First-principles data

CoTa2 (I4/mcm, #140) / r²SCAN / V/N: 15.3 Å³ per atom; vs lab value: volume 15.49 Å³/atom (diffraction)
Ti5C2N (R-3m), partner: MgO(001) / r²SCAN / adhesion energy per unit area on MgO(001) from r2SCAN DFT: 1.96 J/m^2 / r2SCAN ratio of work of adhesion on MgO(001) to work of cohesion: 0.52 / γ_int with MgO(001) (r²SCAN): 1.02 J/m^2
Fm-3m Al(111) on R-3m Cs2O(0001) / r²SCAN+rVV10 (remark: this method failed a lab check: work of separation) / separation work: 0.423 J/m^2
film of cubic LiI(100) on hexagonal CaAgP(10-10) / r²SCAN+rVV10 with HSE06 band edges / valence band step from CaAgP to LiI: -3.36 eV / conduction band step from CaAgP to LiI: 1.46 eV
orthorhombic Y4C5(010)/cubic Na2O(110) interface / r²SCAN+rVV10 (remark: this method failed a lab check: work of separation) / separation work: 1.55 J/m^2
interface of GaAs0.125Sb0.875 with AlAs (substrate: In0.4375Ga0.5625As(110)) / HSE06 + spin-orbit coupling / conduction band step from GaAs0.125Sb0.875 to AlAs: 0.0846 eV / valence band step from AlAs to GaAs0.125Sb0.875: 1.38 eV / theoretical bandgap of GaAs0.125Sb0.875: 0.387 eV / theoretical bandgap of AlAs: 1.85 eV
cubic ZrMo2(110)/orthorhombic CaSnO3(100) interface / r²SCAN+rVV10 with HSE06 band edges (remark: this method failed a lab check: a barrier's change between two metals on one substrate) / electron Schottky barrier: -0.152 eV / hole Schottky barrier: 4.36 eV
cubic CuS2(110)/tetragonal SnO2(100) interface / r²SCAN+rVV10 / shortest film–substrate distance: 2.05 Å / interface dipole potential step ΔV: -0.875 eV
1L phosphorene/TiS2 interface / r²SCAN+rVV10 with HSE06 band edges (remark: this method failed a lab check: a barrier's change between two contacts, against spectra) / electron Schottky barrier: 1.30 eV / hole Schottky barrier: 0.222 eV
In2CdGeN4 (I-42m, #121) / QSGW with the vertex / vertex-corrected QSGW band gap: 1.59 eV / smallest direct gap in vertex-corrected quasiparticle self-consistent GW: 1.59 eV
orthorhombic Al4CO4(010)/tetragonal MgF2(101) interface / r²SCAN+rVV10 / separation work: 1.48 J/m^2 / shortest film–substrate distance: 1.72 Å / interface dipole potential step ΔV: 0.977 eV
ScTi3V4W4B8C4 (Pmm2) / r²SCAN / E_f: -0.74 eV/atom
cubic ZnS(110)/cubic AlSb(110) interface / r²SCAN+rVV10 / separation work: 0.453 J/m^2 / shortest film–substrate distance: 2.32 Å / interface dipole potential step ΔV: 0.210 eV
tetragonal RuO2(100)/cubic Nb3Au(110) interface / r²SCAN+rVV10 / separation work: 5.47 J/m^2 / shortest film–substrate distance: 2.01 Å / contact potential difference Φ(RuO2) − Φ(Nb3Au): 1.67 eV
Fm-3m NaCl(110) on I4mm Pb2ZrTiO6(110) [perovskite (100)] / r²SCAN+rVV10 / separation work: 0.793 J/m^2 / shortest film–substrate distance: 2.33 Å / interface dipole potential step ΔV: 0.0981 eV
cubic TaC(100)/cubic ZnS(110) interface / r²SCAN+rVV10 with HSE06 band edges (remark: this method failed a lab check: a barrier's change between two metals on one substrate) / electron Schottky barrier: 1.41 eV / hole Schottky barrier: 1.99 eV
hexagonal MoC(10-10)/tetragonal MgSb2O6(100) interface / r²SCAN+rVV10 (remark: this method failed a lab check: work of separation) / separation work: 2.00 J/m^2
Ir(001) coating on BaO(001) / r²SCAN+rVV10 with HSE06 band edges / electron Schottky barrier: 1.90 eV
film of cubic AgCl(110) on orthorhombic CaSnO3(100), lattice match 2 / r²SCAN+rVV10 with HSE06 band edges / valence band step from CaSnO3 to AgCl: 0.986 eV / conduction band step from CaSnO3 to AgCl: -0.863 eV
tetragonal ZnF2(100)/rhombohedral KLuS2(10-11) interface / r²SCAN+rVV10 / separation work: 1.19 J/m^2 / shortest film–substrate distance: 2.11 Å / interface dipole potential step ΔV: 2.33 eV
bilayer with HfS2 on top of phosphorene / r²SCAN+rVV10 with HSE06 band edges / conduction band step from phosphorene to HfS2: -0.948 eV
Pa-3 CuS2(100) on F-43m BeS(110) / r²SCAN+rVV10 with HSE06 band edges (remark: this method failed a lab check: a barrier's change between two metals on one substrate) / electron Schottky barrier: 2.72 eV / hole Schottky barrier: 1.36 eV
Nb(110) coating on MgAl2O4(001) / r²SCAN+rVV10 with HSE06 band edges / electron Schottky barrier: 2.59 eV
1L MoSe2/Ti(11-20) interface / r²SCAN+rVV10 (remark: the sheet didn't stay whole) / unrelaxed work of adhesion: 3.62 J/m^2 / monolayer–substrate separation: 1.96 Å / work function Φ of the contact: 3.29 eV / E_vac(with sheet) − E_vac(without sheet): 1.42 eV
cubic ScSe(100)/cubic Rb2O(100) interface / r²SCAN+rVV10 / shortest film–substrate distance: 3.42 Å / interface dipole potential step ΔV: 1.98 eV
film of cubic NaBr(110) on cubic Y3Al5O12(100), lattice match 3 / r²SCAN+rVV10 with HSE06 band edges / valence band step from Y3Al5O12 to NaBr: 0.904 eV / conduction band step from Y3Al5O12 to NaBr: -0.00538 eV
film of cubic LiCl(100) on cubic Ca2Ta2O7(110) / r²SCAN+rVV10 with HSE06 band edges / valence band step from Ca2Ta2O7 to LiCl: -1.37 eV / conduction band step from Ca2Ta2O7 to LiCl: 2.81 eV
F-43m AlP(110) on R-3m Sr3V2O8(01-12) / r²SCAN+rVV10 / separation work: 1.57 J/m^2 / shortest film–substrate distance: 1.84 Å / interface dipole potential step ΔV: 2.39 eV
hexagonal Cr2AlC(10-10)/cubic AlSb(110) interface / r²SCAN+rVV10 (remark: this method failed a lab check: work of separation) / separation work: 1.25 J/m^2
interface of AlN with Al0.625Ga0.375N (substrate: GaN(0001)) / HSE06 + spin-orbit coupling / conduction band step from AlN to Al0.625Ga0.375N: -0.618 eV / theoretical bandgap of AlN: 5.08 eV / theoretical bandgap of Al0.625Ga0.375N: 4.31 eV
MgS2 (Pa-3, #205) / r²SCAN / r2SCAN high-frequency relative permittivity: 5.14
Fm-3m Al(100) on P42/mnm GeO2(100) / r²SCAN+rVV10 with HSE06 band edges (remark: this method failed a lab check: a barrier's change between two metals on one substrate) / electron Schottky barrier: -0.118 eV / hole Schottky barrier: 3.87 eV